Simulation summary

Q: What does HSE06 give for BaP3 in C2/m?
A: The calculated min. direct gap is 1.29 eV.

Task: estimate the HSE06 result for ScAlO3 perovskite in Pnma.
Answer: calculated min. direct gap 6.74 eV

Task: estimate the HSE06 result for Zn5SeS4 in No. 119.
Answer: calculated min. direct gap 3.05 eV

Task: estimate the HSE06 result for TiSrN2 in No. 129.
Answer: calculated min. direct gap 1.96 eV and calculated band gap including spin-orbit coupling 1.94 eV
Measurements on it find a band gap of 1.63 eV (polycrystal, optical absorption edge).

Q: What does HSE06 give for chalcopyrite CuGaTe2 in I-42d?
A: The calculated min. direct gap is 1.39 eV and the calculated band gap including spin-orbit coupling is 1.14 eV.
In the lab, CuGaTe2 (I-42d) shows a band gap of 1.24 eV (chalcopyrite) and a band gap of 1.24 eV (chalcopyrite, direct).

Task: estimate the r²SCAN result for SnMgNa2Se4 in No. 82.
Answer: calculated min. direct gap 2.27 eV

Q: What does HSE06 give for AgMg2AlSe4 in Pmn21?
A: The calculated min. direct gap is 3.05 eV.

Q: What does HSE06+D3 give for Ge3C6O6N2H14 in No. 18?
A: The calculated min. direct gap is 5.55 eV, the density ρ is 2.47 g/cm^3 and the energy relative to competing phases is 58 meV/atom.

Q: What does HSE06 give for Ca3SiBr2 in C2/m?
A: The calculated min. direct gap is 1.20 eV.

Task: estimate the HSE06 result for MgKP in No. 129.
Answer: calculated min. direct gap 2.54 eV

Q: What does r²SCAN+rVV10 give for zinc-blende cadmium telluride in No. 216?
A: The calculated min. direct gap is 1.17 eV.
In the lab, it shows a band gap of 1.44 eV (β, 300 K).

Q: What does HSE06 give for AgSbS in No. 62?
A: The calculated min. direct gap is 0.91 eV, the calculated band gap including spin-orbit coupling is 0.80 eV, the density ρ is 5.28 g/cm^3 and the energy relative to competing phases is 15 meV/atom.

Task: estimate the r²SCAN+U result for pyroxene-type iron metagermanate.
Answer: calculated min. direct gap 1.22 eV

Task: estimate the HSE06 result for Mg2SrBa3Si4O14 in No. 8.
Answer: calculated min. direct gap 6.41 eV

Task: estimate the HSE06 result for GaAl4Sb5 in Imm2.
Answer: calculated min. direct gap 1.79 eV and calculated band gap including spin-orbit coupling 1.35 eV
Experiment gives Al0.8Ga0.2Sb (alloy, F-43m) a band gap of 1.49 eV (300 K, cast ingot, p-type 8.6e17 to 2.8e18 cm-3, optical).

Task: estimate the r²SCAN0 result for Sr5Sb2O2 in Ima2.
Answer: calculated min. direct gap 2.90 eV, calculated band gap including spin-orbit coupling 2.65 eV, density ρ 4.49 g/cm^3 and energy relative to competing phases 61 meV/atom

Q: What does HSE06 give for VCrMgO4 in No. 74?
A: The calculated min. direct gap is 3.00 eV, the density ρ is 4.34 g/cm^3 and the energy relative to competing phases is 3 meV/atom.

Task: estimate the HSE06 result for Ge3Se4 in No. 19.
Answer: calculated min. direct gap 1.99 eV and calculated band gap including spin-orbit coupling 1.76 eV

Task: estimate the HSE06 result for palmierite-type Nb2Ba3O8.
Answer: calculated min. direct gap 6.28 eV

Q: What does HSE06 give for Cs3OBr in P63/mmc?
A: The calculated min. direct gap is 3.01 eV.

Task: estimate the HSE06 result for MnLu2Se4 in No. 227.
Answer: calculated min. direct gap 2.17 eV

Q: What does HSE06+D3 give for PbB2Se4 in I422?
A: The calculated min. direct gap is 2.81 eV, the density ρ is 6.15 g/cm^3 and the energy relative to competing phases is 23 meV/atom.

Q: What does HSE06 give for Ga2GeO5 in Pnnm?
A: The calculated min. direct gap is 4.51 eV.

Q: What does HSE06 give for Sr4N2IBr in No. 166?
A: The calculated min. direct gap is 2.91 eV.